We ran DFT (LDA) on SnSiO4 in F-43m and found that its shear modulus (Hill average) is 17.69 GPa, its Young's modulus (Hill average) is 50.32 GPa, its elastic constant C11 is 119.1 GPa, its elastic constant C12 is 102.2 GPa, its elastic constant C44 is 28.87 GPa and its highest zone-centre vibration of the computed cell is 1085 cm⁻¹.
When omeiite (OsAs2) in #58 is calculated with DFT (PBEsol) (remark: doubtful), the static dielectric constant is 33.4.
When ErSc in P-6m2 is calculated with r²SCAN+D3(BJ)-ATM, the density of states within about 0.4 eV of the Fermi level is 2.184 states/eV per atom, the spin polarisation near the Fermi level is -46.14 % and the largest spin moment on one atom is 2.946 μB.
We ran DFT (PBEsol) on Cr2RhCo in #225 and found that its density of states within about 0.4 eV of the Fermi level is 1.177 states/eV per atom, its spin polarisation near the Fermi level is 64.68 % and its largest spin moment on one atom is 2.017 μB.
We ran SevenNet-l3i5 (machine-learned potential) on HfV2TiSi8 in Amm2 and found that its formation energy is -0.47 eV/atom.
We ran MACE-MPA-0 (machine-learned potential) on HfSn3S8 in R-3m and found that its formation energy is -0.67 eV/atom.
We ran PET-OMat-S (machine-learned potential) on ZrTiCr2N4 in #123 (1 + 1 superlattice) and found that its elastic constant C44 is 89.02 GPa, its Poisson's ratio (Hill average) is 0.240, its longitudinal speed of sound in a polycrystal is 7.573 km/s, its transverse speed of sound in a polycrystal is 4.431 km/s and its elastic Debye temperature is 675.9 K.
When Sc2AlInN4 in #119 (1 + 1 superlattice) is calculated with DFT (PBEsol), the density is 5.448 g/cm³, the mean distance to the nearest neighbour is 2.130 Å, the lattice constant a is 4.479 Å, the lattice constant c is 8.743 Å, the mean distance from In to its 6 nearest neighbours is 2.242 Å and the mean distance from Al to its 6 nearest neighbours is 2.179 Å.
When ScVSi2 in Pmn21 is calculated with PET-OMAD-S (machine-learned potential), the bulk modulus is 134 GPa.
When BaSrHfSnO6 in #166 (2 + 2 superlattice) is calculated with SevenNet-0 (machine-learned potential), the bulk modulus is 149 GPa.
When Mo2TeSSe2 in #160 (2 + 2 superlattice) is calculated with PBE+D3(BJ), the density is 7.024 g/cm³, the mean distance to the nearest neighbour is 2.522 Å, the lattice constant a is 3.304 Å, the lattice constant c is 76.44 Å, the mean distance from S to its 3 nearest neighbours is 2.424 Å and the mean distance from Te to its 3 nearest neighbours is 2.697 Å.
When In2Al2SSe3 in #156 is calculated with rVV10, the hole mass (harmonic mean over directions) is 0.301 m_e.
We ran DFT (PBEsol) on orthorhombic NiGe in Pnma and found that its formation energy is -0.32 eV/atom.
When CuAu-ordered copper indium disulfide in #115 is calculated with MACE-MPA-0+D3(BJ) (machine-learned potential), the volume is 21.1 Å³/atom. Experiment gives CuInS2 (I-42d) a volume of 21.22 Å³/atom (diffraction).
We ran DFT (PBEsol) on L21 VFe2Al and found that its calculated band gap is 0.00 eV.
We ran DFT (PBE) on HfScN2 in P4/mmm (1 + 1 superlattice) and found that its elastic Debye temperature is 641.2 K.
When ZnPbHg2S2Te2 in #156 (2 + 2 superlattice) is calculated with DFT (r2SCAN), the density is 6.710 g/cm³, the mean distance to the nearest neighbour is 2.637 Å, the lattice constant a is 4.294 Å, the lattice constant c is 30.78 Å, the mean distance from Zn to its nearest neighbour is 2.374 Å and the mean distance from Pb to its nearest neighbour is 3.034 Å.
We ran DFT (LDA) on a 2D sheet of cadmium(II) chloride (CdCl2) (two layers, parallel, Cl over Cd) and found that its ionization potential is 7.98 eV.
When a sheet of PbBr2 (two layers, turned 180°, Br over Pb) is calculated with HSE06@PBE, the electron affinity is 4.01 eV.
When HfMgZn4 in F-43m (1 + 1 superlattice) is calculated with DFT (PBEsol) (remark: doubtful: it includes the strain energy of another functional's geometry), the formation energy is -0.08 eV/atom.
We ran DFT (PBE) on InAlAs2 in #160 and found that its volume is 26.3 Å³/atom.
We ran HSE06+D3(BJ) on a 2D sheet of Bi2SSe2 (two layers, parallel, Se over Bi) and found that its calculated smallest direct gap is 1.107 eV.
When In2PAs in P-4m2 is calculated with GFN1-xTB (tight binding), the elastic constant C44 is 23.30 GPa, the Poisson's ratio (Hill average) is 0.360, the Vickers hardness (empirical estimate) is 2.815 GPa, the longitudinal speed of sound in a polycrystal is 4.086 km/s, the transverse speed of sound in a polycrystal is 1.910 km/s and the elastic Debye temperature is 212.7 K.
When HfTiSi2O8 in #65 (2 + 2 superlattice) is calculated with AM05, the hole mass (harmonic mean over directions) is 1.857 m_e.